We ran DFT (LDA) on zinc-blende aluminum antimonide and found that its atomic volume is 28.4 Å3/atom. Measurements on it find a volume of 28.86 Å³/atom (diffraction). When TiSnO4 (space group P-421m, #113) (2 + 2 superlattice) is calculated with DFT-PBEsol, the atomic volume is 11.3 Å3/atom. We ran DFT (LDA) on AgAlTe2 (space group I-42d) and found that its atomic volume is 29.0 Å3/atom. Measurements on it find a volume of 29.31 Å³/atom (diffraction). We ran DFT-PBEsol on TiSnSe4 (space group P2221, #17) (2 + 2 superlattice) and found that its atomic volume is 28.2 Å3/atom.